DFT results

Q: What does DFT-r2SCAN give for MnAs2O6 [P-31m]?
A: The volume is 10.4 Å³ per atom.

Q: What does DFT-r2SCAN give for TiWC2 [R-3m, #166]?
A: The volume is 10.2 Å³ per atom.

Experimentally, Ce2Mn3Cu9As7 (P-6) has a volume of 16.21 Å³/atom (173 K, diffraction).
Task: estimate the DFT-r2SCAN result for Ce2Mn3Cu9As7 [P-6, #174].
Answer: volume 16.1 Å³ per atom

Q: What does DFT-HSE06 give for ZnSnSb2 [I-42d, #122]?
A: The volume is 31.7 Å³ per atom.

Task: estimate the DFT-r2SCAN result for Hf26Zr13BN26 [R3, #146] (nonmagnetic calculation).
Answer: volume 13.9 Å³ per atom

Q: What does r2SCAN+rVV10 give for stannite Ag2CdGeSe4?
A: The volume is 26.0 Å³ per atom.

Q: What does DFT-r2SCAN give for Rb2K3CuAs2 [P6_3/mmc, #194]?
A: The volume is 35.3 Å³ per atom.

Task: estimate the HSEsol result for CaMg11Zn12Se24 [Pm, #6].
Answer: volume 24.4 Å³ per atom